Computed values

Q: What does MACE-MPA-0 (machine-learned potential) give for the (100) surface of Rb2VCl3F [Immm] (4.2 Å film) (remark: not the ground state)?
A: The surface energy is 0.2 J/m2.

Q: What does rMS-RPBEl give for Cd<sub>Cu</sub> in tetragonal Ag<sub>2</sub>CuVTe<sub>4</sub> [P-42m] (1 in 4)?
A: The calculated ε(lowest unoccupied) − ε(highest occupied) is 0.130 eV.

Task: estimate the r²SCAN+SOC result for the (110) surface of Ge2SnTe4 [C2/m] (7.7 Å film).
Answer: work function Φ 4.7 eV

Task: estimate the PBEsol result for hexagonal CoPt<sub>2</sub> [P-62m].
Answer: volume per atom 14 Å^3/atom

Q: What does BEEF-vdW give for the (110) surface of Hf4MnFe3 [P4/mmm] (11.0 Å film)?
A: The net magnetization is 0.3 μB per atom.

Q: What does r²SCAN+rVV10 give for HgO [P3221]?
A: The unit-cell edge length a is 3.567 Å and the lattice parameter c is 8.732 Å.
In the lab, HgO (P3221) shows a = 3.577, c = 8.681 Å (diffraction).

Task: estimate the r2SCAN result for tetragonal Sc<sub>4</sub>RuPd<sub>3</sub> [P4/mmm].
Answer: ΔH<sub>f</sub> -0.9 eV atom⁻¹

Task: estimate the MS1 result for Sn<sub>Zn</sub> in hexagonal ZnTe [P6<sub>4</sub>22] (1 in 12) (remark: doubtful: it includes the strain energy of another functional's geometry).
Answer: substitutional energy 1.0 eV